[HSE06] HfSc4Y in Amm2, #38: density of states within about 0.2 eV of the Fermi level = 1.139 states/eV per atom
[r2SCAN+SOC] Al8NbHf3 in R3m, #160, neutral hafnium-site vacancy (next to 12 Al and 4 Hf), 48-atom cell, chemical potentials of the pure elements (remark: doubtful: it includes the strain energy of another functional's geometry): formation energy = 3.10 eV
[r2SCAN] ordered In0.5Ga0.5N, (100) slab, approximately 8 Å in thickness, {11-20}-oriented with respect to the parent hexagonal axes: ionization energy = 5.50 eV
[r2SCAN] AlNi9Ta2 in P4/mmm, #123, neutral aluminum antisite on the nickel site (site 4 of 4), calculated in a cell of 48 atoms: density of states within about 0.4 eV of the Fermi level = 0.778 states/eV per atom
[MS2] ordered Ba0.5Sr0.5BiCuS3 in Amm2, #38 (remark: doubtful): mean electron effective mass = 0.42 m_e
[HSE06] CoGdSi3 in Fmm2, #42: net magnetic moment = 1.40 μB/atom
[HSE06] Y8P3Se4S in R-3m, neutral Se interstitial, 32-atom cell: density of states within about 0.4 eV of the Fermi level = 0.275 states/eV per atom
[r2SCAN+D3(BJ)] LiC12 in P6/mmm, #191, free-standing 2D crystal, number of layers: 1: formation energy = -0.07 eV/atom
[PBEsol] InPd2 (100) surface in Pnma, #62, thickness t = 11.3 Å: work function = 4.39 eV
[r2SCAN] L12 PdCu3 in Pm-3m, Au substituting for Cu, 16.7% Au: mean distance from the doped site to its 12 nearest neighbours = 2.657 Å, change in volume per atom = 6.682 %
[HISS] ordered In0.5Al0.5Cl3 in C2, #5, free-standing 2D crystal, 2-layer: ionization energy = 9.51 eV
[HSE12s] HfTaTi2Se8 in Cm: density of states within about 0.4 eV of the Fermi level = 0.278 states/eV per atom
[r2SCAN+rVV10] Cu4Ni3 in I4/mmm, #139, neutral nickel-site vacancy (next to 8 Cu and 4 Ni), calculated in a cell of 35 atoms: density of states within about 0.4 eV of the Fermi level = 0.703 states/eV per atom, spin polarisation near the Fermi level = -44.76 %, net spin moment of the cell = 6.963 μB, largest spin moment on one atom = 0.678 μB
[PBEsol+SOC] Au3Ni in I4/mmm, #139: density of states within about 0.4 eV of the Fermi level = 0.776 states/eV per atom
[r2SCAN] ordered In0.5Ga0.5Sb in C222, #21, silicon atom occupying an indium lattice site, 1 out of 8: lattice constant a = 3.238 Å, lattice constant b = 7.883 Å, lattice constant c = 7.934 Å, mean distance from the doped site to its 6 nearest neighbours = 2.887 Å, change in volume per atom = -1.081 %
[LDA] PtCo4Ir2 (100) surface in Imm2, #44, thickness t = 3.9 Å: net magnetic moment = 1.03 μB/atom
[HSE06] AgMgCl3 in P2_1/m, #11, neutral silver-site vacancy, calculated in a cell of 40 atoms (remark: doubtful): net spin moment of the cell = 1 μB
[PET-OMAD-S (machine-learned potential)] HfZr3Sb2As2 in P3m1, Bi substituting for As (next to 6 Zr), 1 in 8: substitution energy = 2.31 eV
[r2SCAN+SOC] W3Si5C8 in Pm, #6 (remark: doubtful: the cell's symmetry or starting geometry may have kept it from a lower structure): density of states within about 0.4 eV of the Fermi level = 0.328 states/eV per atom
[HSE06] Au2InSn in R3m: theoretical band gap = 0.00 eV
[r2SCAN+D3(BJ)-ATM] VSrO3 (010) surface in P2_1/m, #11, thickness t = 4.0 Å: ionization energy = 3.19 eV
[PET-OMAD-S (machine-learned potential)] SnTiSb in Fddd, #70: volume = 21.1 Å³/atom; vs measured: volume 21.56 Å³/atom (diffraction)
[optB86b-vdW] Sn3Pb4S4Se3 in Cm, #8, antimony atom occupying a sulfur lattice site (site 3 of 4), 1 out of 12: theoretical gap between filled and empty levels = 0.000 eV
[HSE06+D3(BJ)] ordered In0.875Ga0.125Se0.625S0.375 in Pm, #6 (remark: doubtful: it includes the strain energy of another functional's geometry): formation energy = -0.63 eV/atom